DFT results

We ran r2SCAN meta-GGA on the (11-1) surface of M'-YTaO4 (space group P2/c) and found that its surface formation energy is 0.97 J/m^2. We ran DFT (PBEsol) on ScPSe (space group Pnma) and found that its magnetic moment per atom is 0.00 μB per atom. When Ba2TiO4 (space group P21/c) is calculated with DFT (PBEsol), the E$_{form}$ is -3.09 eV/atom. Experiment gives it a formation enthalpy of -3.321 eV per atom. When cubic TiRuOsAl (space group F$\bar{4}$3m) is calculated with r2SCAN meta-GGA, the E$_{form}$ is -0.74 eV/atom. We ran r2SCAN meta-GGA on CuSbTe (space group Cm) and found that its cell volume per atom is 28.4 Å³/atom. When Sc3Hf2B4N3 (space group P63mc) is calculated with DFT (PBEsol), the bulk modulus is 233 GPa. We ran the study of doping limits (r2SCAN, against HSE06's band edges) on cubic K$_{2}$ZnSnO$_{3}$ (space group P2$_{1}$3) and found that its n-type Fermi-level pinning position below the conduction band edge is 0.82 eV. We ran HSE06 hybrid DFT on orthorhombic K$_{2}$Mg$_{2}$AsP (space group Pmna) and found that its E$_{form}$ is -0.76 eV/atom.